MnPt4Ni5 (P4/m), (101) surface, 9.2 Å film by DFT-r2SCAN -> E_surf 2.3 J/m^2
orthorhombic SnSe (Pnma) by r²SCAN+rVV10 -> lattice constant a 11.63 Å, b-axis length 4.137 Å, c-axis lattice parameter 4.535 Å, mass density 6.017 g/cm^3, average nearest-neighbor distance ⟨dNN⟩ 2.750 Å, mean Sn–neighbor distance (3 nearest neighbors) 2.772 Å; vs experimental value: a = 11.507, b = 4.155, c = 4.447 Å (orthorhombic GeSe-type, Pnma setting, powder diffraction, on the paper's own axes), density = 6.179 g/cm³ (273 K)
Ba₂NbIrO₆ (Fm3̄m), Y-on-Ba substitution, 1 in every 6 substituted by DFT-PBEsol -> theoretical max. energy gap near EF 1.027 eV, theoretical occupied-unoccupied gap 0.000 eV
NbWS₃Se, neutral S-on-Se antisite in a sheet, 36-atom supercell by GFN1-xTB (tight binding) -> density of states N(E) averaged over approximately EF ± 0.4 eV 0.597 states/eV per atom